Simulation summary

| Formula | Space group | System | Method | Result | experiment |
|---|---|---|---|---|---|
| PbNb2O6 | Pbcn, no. 60 | - | r2SCAN | theoretical density 6.58 g/cm3; energy relative to competing phases 72 meV/atom; energy of cohesion 6.17 eV/atom | PbNb2O6 (phase not stated): density = 6.6 g/cm³ (298 K) |
| Ta3N | R-3c, no. 167 | - | r2SCAN, with independent particles | film k at 248 nm 2.52; 248 nm refractive index (RI) of the film 2.13 | - |
| Be13SnTe14 | P3m1, no. 156 | - | r2SCAN+rVV10 | bulk modulus B0 58 GPa | - |
| Na2TlCl5 | Cmcm, no. 63 | - | HSEsol, of the electrons alone, at long wavelengths | Δn 0.092; optical refractive index 1.674 | - |
| TaC | P63/mmc, no. 194 | - | r2SCAN+rVV10 | bulk modulus B0 345 GPa | TaC (Fm-3m): bulk modulus = 344 GPa (room-temperature experiment of Brown et al. 1966) |
| Ti3V2Sn3 | P63/mcm, no. 193 | (10-10) facet | r2SCAN | WF 4.7 eV | - |
| Mg2CrH6 | C2/c | - | r2SCAN | largest site-resolved magnetic moment 1.38 μB; saturation magnetic polarisation Js 0.30 T; energy change from FM to the most stable non-FM ordering 49 meV per magnetic atom | - |
| SrTa2Nb2O6 | P4/mmm, no. 123 | - | r2SCAN | shear modulus μ 124 GPa; Young's modulus of elasticity 313 GPa | - |
| Pd6Zn5 | I4/mmm | - | r2SCAN | formation energy from the elements -0.6 eV/atom | - |
| Sn4Ge4SeS7 | Pm, no. 6 | - | rev-vdW-DF2 | formation energy from the elements -0.4 eV/atom | - |
| TbReCo | Imma, no. 74 | (001) facet | r2SCAN | surface energy 2.1 J m-2 | - |
| HgZn2Te2I2 | P-4m2 | - | r2SCAN+rVV10 | bulk modulus B0 23 GPa | - |
| Rb2(SeH)I | R3m, no. 160 | - | r2SCAN+rVV10 | theoretical density 3.45 g/cm3; energy relative to competing phases 10 meV/atom; energy of cohesion 2.81 eV/atom | - |
| Cs5KTi2O7 | Pc, no. 7 | - | r2SCAN | theoretical density 4.33 g/cm3; energy relative to competing phases 6 meV/atom; energy of cohesion 4.63 eV/atom | - |
| RuOsP8 | P-31c, no. 163 | - | HSE06 | calculated bandgap energy 0.4 eV | - |
| CsGe7P15 | R3m, no. 160 | - | r2SCAN+rVV10 | shear modulus μ 35 GPa; Young's modulus of elasticity 84 GPa | - |
| ZnSnAs2 | P-42c | (103) surface | r2SCAN+rVV10 | surface energy 0.9 J m-2 | - |
| Dy4Mg2HfZrO12 | P-1, no. 2 | - | r2SCAN+rVV10 | atomic volume 12 A^3/atom | - |
| Zn2SnGeN4 | Pc, no. 7 | - | r2SCANh, of the electrons alone, at long wavelengths | Δn 0.041; optical refractive index 2.396 | - |
| SrCaTa3NbSi8O28 | P1, no. 1 | - | r2SCAN | atomic volume 14 A^3/atom | - |
| BePt4S5 | P42/m, no. 84 | - | r2SCAN | theoretical density 8.71 g/cm3; energy relative to competing phases 130 meV/atom; energy of cohesion 4.68 eV/atom | - |
| TiV4C | I4/mmm, no. 139 | - | r2SCAN | theoretical density 5.68 g/cm3; energy of cohesion 5.47 eV/atom; electronic density of states at the Fermi level N(EF) 0.884 per eV per atom | - |
| La2LuV3O12 | C2/c | temperature: 300 | HSE06 | c-axis lattice thermal conductivity at 300 K from the Boltzmann transport equation with HSE06 2.36 W/m·K | - |
| CaLaSiI3 | P-3m1, no. 164 | (0001) facet | r2SCAN | WF 4.4 eV | - |